Sr2Fe2F10·H2O (Cmce): theory against experiment

Volume
- calculated, r2SCAN+U: 12.34 Å³/atom
- experiment: 12.35 Å³/atom (diffraction)